Computed values

With DD-RSH-CAM, we obtain for orthorhombic AlGaSe3 (#36) (+2% strain along [001], no Poisson relaxation) a calculated band gap of 1.94 eV. With SevenNet-0+D3(BJ) (machine-learned potential), we obtain for monoclinic ordered In0.4Ga0.6P (#8) a volume of 22.1 Å³ per atom. With r2SCAN meta-GGA, we obtain for BSc3Al3Sb7 (R3m) an energy of formation of -0.21 eV per atom. With PBEsol+D3(BJ), we obtain for triclinic C10H6Cl2N2S2 (#2) (under 3 GPa) a calculated smallest direct gap of 1.879 eV. Calculations on monoclinic ordered Hg0.5Zn0.5Se (#8) (Pm ordered phase, 50% dissimilar pairs) with PET-OMat-S (machine-learned potential) yield an energy relative to the R3m order of 0.024 meV/atom. With r2SCAN meta-GGA, we obtain for orthorhombic Mn2N (dimanganese nitride) (#60) (FM spin arrangement) (remark: doubtful) an energy of formation of -0.37 eV per atom. With HSE06 hybrid DFT, we obtain for tetragonal Sn2MoNb5 (#115) (-3% (001) biaxial strain) a density of states within about 0.2 eV of the Fermi level of 0.534 states/eV per atom. With HSE06 hybrid DFT, we obtain for Al3B3N3SbP2 (P31m) (-0.75% biaxial strain in the (0001) plane) a lattice constant a of 5.541 Å, a lattice constant c of 5.456 Å, a density of 3.881 g/cm³, a mean distance to the nearest neighbour of 1.788 Å, a shortest distance from B to its first shell of neighbours of 1.596 Å and a longest distance from B to its first shell of neighbours of 1.596 Å. With r2SCAN meta-GGA, we obtain for rhombohedral NiCo4WSi9 (#160) (uniaxial strain ∥ [1-100]: -2.4%) a volume of 12.8 Å³ per atom. With SevenNet-l3i5 (machine-learned potential), we obtain for tetragonal Cu2Ag2O3 (#141) (under 9 GPa) a volume of 12.8 Å³ per atom. In experiments on Cu2Ag2O3 (I41/amd) at ambient pressure, the volume is 13.22 Å³/atom (diffraction). Calculations on orthorhombic CuNiY (#51) (-1% (100) biaxial strain) with r2SCAN+rVV10 yield a calculated band gap of 0.00 eV. Calculations on Sn4PbMgSe6 (C2/m) with r2SCAN meta-GGA yield a density of 6.069 g/cm³, a mean distance to the nearest neighbour of 2.848 Å, a lattice constant a of 7.378 Å, a lattice constant b of 12.57 Å, a lattice constant c of 7.355 Å and a β of the conventional cell of 108.8 °. With SevenNet-l3i5 (machine-learned potential), we obtain for orthorhombic Sn2CuAg3 (#38) an energy of formation of 0.04 eV per atom. Calculations on orthorhombic RhMo2Nb3 (#65) with DFT (PBEsol) yield a volume of 16.0 Å³ per atom. With HSE06 hybrid DFT, we obtain for monoclinic ZrMgLiNaSe4 (#10) (-1.5% strain along [100], no Poisson relaxation) a mean electron mass of 0.47 electron masses. With N12, we obtain for orthorhombic VMoZrN3 (#44) a calculated band gap of 0.00 eV.